Computed values

The neutral V$_{\mathrm{Ba}}$ defect in orthorhombic Ba$_{2}$O$_{9}$SrTi$_{3}$ [Pmm2] (30-atom cell) was studied in DFT-r2SCAN, where its largest spin moment on one atom equals 0.252 μB. A neutral Pt-on-Sn antisite (site 2 of 2) in Sn3PtSe8 [P-3m1] (36-atom cell) was studied in DFT (LDA), where its largest spin moment on one atom equals 0.000 μB. Within DFT-PBEsol, a (11-20) slab of rhombohedral GdKO$_{2}$ [R-3m] (3.5 Å film) is found to have a largest spin moment on one atom of 6.763 μB. V substituting for Ti (site 2 of 2) in HfZrTi2O8 [Imm2] (1 in 6) was studied in DFT-PBEsol, where its largest spin moment on one atom equals 0.892 μB. Within DFT (LDA), the neutral V$_{\mathrm{As}}$ defect in tetragonal ordered AlP$_{0.75}$As$_{0.25}$ [P-4m2] (under +1.5% of biaxial strain in the (001) plane, 32-atom cell) is found to have a largest spin moment on one atom of 0.154 μB. Measurements on CdCr2S4 (normal cubic spinel, Fd-3m) find an ordered moment of 3 μB (single crystal, for Cr, 2 K, SQUID magnetometry). tetragonal CdCr$_{2}$S$_{4}$ [I4$_{1}$/amd] was studied in DFT (LDA), where its largest spin moment on one atom equals 3.252 μB. The (11-20) surface of NaCrSe2 [R-3m] (3.8 Å film) was studied in DFT (LDA), where its largest spin moment on one atom equals 3.003 μB. Within SCAN, the C$_{\mathrm{N}}$ defect (site 2 of 3) in orthorhombic Al$_{7}$N$_{8}$Y [Cmmm] (6.25% C) is found to have a largest spin moment on one atom of 0.288 μB. The neutral Mg$_{\mathrm{V}}$ defect in monoclinic MgO$_{6}$V$_{2}$ [C2/m] (27-atom cell) was studied in DFT-PBE, where its largest spin moment on one atom equals 0.967 μB. The Se$_{\mathrm{I}}$ defect in trigonal Cl$_{2}$INa$_{3}$ [P-3m1] (under +2.4% of biaxial strain in the (0001) plane (on the ordered crystal's own axes), 1 in 4) was studied in DFT-PBE, where its largest spin moment on one atom equals 0.448 μB. Experiment gives MnTiO3 (R3c) an ordered moment of 3.9 μB (for Mn, 2 K, neutron diffraction). MnTiO3 [R3c] was studied in DFT-r2SCAN (remark: not the ground state), where its largest spin moment on one atom equals 4.097 μB. Within DFT-r2SCAN, V substituting for Mo in Sr2ZnMoO6 [I4/m] (1 in 4) is found to have a largest spin moment on one atom of 0.094 μB. Within PBE+D3(BJ), Fe substituting for Mo in 2H-MoS2 [P63/mmc] (1 in 8) is found to have a largest spin moment on one atom of 1.754 μB. The neutral V$_{\mathrm{Si}}$ defect (site 2 of 3) in open-framework Si (Si24) (36-atom cell) was studied in rSCAN, where its largest spin moment on one atom equals 0.197 μB. Within DFT-PBE, the Na$_{\mathrm{Mg}}$ defect (site 1 of 4) in orthorhombic GeMg$_{4}$O$_{8}$Si [Ima2] (1 in 8) is found to have a largest spin moment on one atom of 0.200 μB. Within DFT-r2SCAN, the (001) surface of rutile VO2 [P42/mnm] (4.3 Å film) is found to have a largest spin moment on one atom of 0.918 μB.